| crystal | symmetry | case | lab value | functional | remark | result |
|---|---|---|---|---|---|---|
| ordered Ga0.4Al0.6Sb | Imm2 | under biaxial strain of -2.25% in the (100) plane, other dimensions fixed | - | HSE06@PBE | - | calculated direct gap Eg,dir 1.575 eV |
| yttrium rhodium carbide (YRh3C) | Pm-3m | +3% [111] uniaxial strain, lateral dimensions fixed | - | PBE0 | - | calculated E_gap 0.00 eV |
| Ba2Zr2Ge3O12 | R-3 | - | - | rigid-ion Morse (force field) | - | K0 152 GPa |
| magnesium cadmium zinc sulfide (Mg3CdZn2S6) | Pm | - | - | mBJ | - | direction-averaged hole mass mh (harmonic mean) 0.848 m_e |
| InGaTeSe | P2/m | - | - | r²SCAN | - | atomic volume 25.8 Å3/atom |
| intermetallic FePd3 | P4/mmm | - | - | GGA-PBEsol | not the ground state | lowest zone-centre optic mode frequency (negative when imaginary) 104.8 cm⁻¹ |
| NiPS3 | C2/m | +6.75% shear strain between [100] and [010] | NiPS3 (C2/m): optical gap 1.8 eV (roughly, the onset of absorption above weak d–d peaks, between 10 and 400 K, by spectroscopic ellipsometry, on a single crystal) | PBE+D3(BJ) | - | calculated direct gap Eg,dir 0.600 eV |
| ordered In0.75Al0.25Sb | Cm | - | - | PBE0 | doubtful: the k-mesh, or the interpolation on it, may be too coarse | calculated E_gap 1.19 eV |